Simulation summary

At the DFT (PBEsol) level, the orthorhombic TiW2(1 0 0) surface in No. 69 (6.3 Å thin film) shows a surface energy σ of 3.47 J m-2.
At the DFT (PBE) level, the (110) surface of B2 CoAl in Pm-3m (6.0 Å film) shows a mean nearest-neighbour (NN) spacing of 2.441 Å, a separation of the film's two opposite outermost atomic planes of 4.180 Å and a shortest nearest-neighbor distance of 2.410 Å.
In the lab, GeCrTe3 (R-3) shows an ordered moment of 3 μB (layered van der Waals crystal, ferromagnetic, single crystal, for Cr, 10 K, magnetization). At the r2SCAN+D3(BJ) level, GeCrTe3 in R-3 shows a reciprocal of the direction-averaged inverse hole effective mass of 0.413 mₑ and a maximum site-projected spin moment of 3.316 μB.
When undoped InGaZnO4 (R-3m) is measured, the band gap is 3.5 eV (single crystal). According to r2SCAN meta-GGA, the point defect Hg_Ga in rhombohedral IGZO in No. 160 (1 in every 4 substituted) has a calculated widest band gap in the vicinity of the Fermi level of 0.671 eV and a calculated energy separation between the highest filled and lowest empty states of 0.061 eV.
According to rigid-ion Morse (force field), rhombohedral ordered Mg0.5Zn0.5SiO3 in No. 146 has a S-wave velocity of the polycrystalline material of 4.229 km/s and an elastic-constant Debye temperature T_D of 674.0 K.
At the HSE06@PBE level, the alpha-NaFeO2-type HfN2Sr(11-20) surface (6.6 Å thin film) shows a calculated min. direct gap of 1.900 eV.
At the DFT (PBE) level, the (0001) surface of corundum-type In2O3 in R-3c (9.8 Å film) shows a mean nearest-neighbour (NN) spacing of 2.099 Å, a separation of the film's two opposite outermost atomic planes of 7.562 Å and a shortest nearest-neighbor distance of 2.006 Å.
According to MACE-MPA-0 (machine-learned potential), AuGaGeTe2Se2 in C2 has a volume per atom of 28.9 Å3/atom.